First-principles data

Calculations on TlI (Fm-3m) with PET-OMat-S (machine-learned potential) yield a volume of 45.1 Å³ per atom. When TlI (Pm-3m) is measured, the volume is 36.99 Å³/atom (diffraction).